Computed values

crystal & space group & system & method & remark & result & experiment \\
\hline
Sn$_2$LaNbO$_6$ & C2/m, monoclinic & - & AM05 & - & calculated smallest direct gap 1.944 eV & - \\
InBNP & P3m1, trigonal & - & r2SCAN & - & volume 14 Å³/atom & - \\
La$_2$YScO$_6$ & Pm, monoclinic & - & PBE & - & lattice constant a 6.343 Å; lattice constant b 4.048 Å; lattice constant c 6.758 Å; density 5.029 g/cm³; mean distance to the nearest neighbour 2.159 Å; β of the conventional cell 105.0 ° & - \\
TaMn$_4$Al$_8$ & I4/mmm, tetragonal & - & MACE-MPA-0 (machine-learned potential) & - & elastic constant C44 66.65 GPa & - \\
ZnGeTe2 & R-3m & - & PET-MAD-S 1.6 (machine-learned potential) & - & elastic constant C44 31.82 GPa; Poisson's ratio (Hill average) 0.252; longitudinal speed of sound in a polycrystal 3.799 km/s; transverse speed of sound in a polycrystal 2.187 km/s; elastic Debye temperature 247.4 K & - \\
NiO & Fm-3m & - & PET-OMat-S (machine-learned potential) & not the ground state & shear modulus (Hill average) 89.92 GPa; Young's modulus (Hill average) 230.7 GPa; elastic constant C11 326.6 GPa; elastic constant C12 102.3 GPa; elastic constant C44 77.55 GPa; Poisson's ratio (Hill average) 0.283 & shear modulus = 90.77 GPa (single crystal, 298 K), Young's modulus = 231.9 GPa (single crystal, 298 K), C11 = 344.6 GPa (bunsenite, single crystal, 298 K), C12 = 125 GPa (298 K, ultrasonic), C44 = 110 GPa (298 K, experiment quoted from du Plessis et al. 1971), Poisson's ratio = 0.28 (single crystal, 298 K) \\
ZrNiSi$_2$ & Pmn2$_1$, orthorhombic & +0.8% biaxial strain in the (001) plane & PBE & - & longest distance from Si to its first shell of neighbours 2.971 Å; strain normal to the (001) plane -0.614 % & - \\
HfZrSe$_2$Te$_2$ & - & two-dimensional structure & r2SCAN & - & electron affinity 4.9 eV & - \\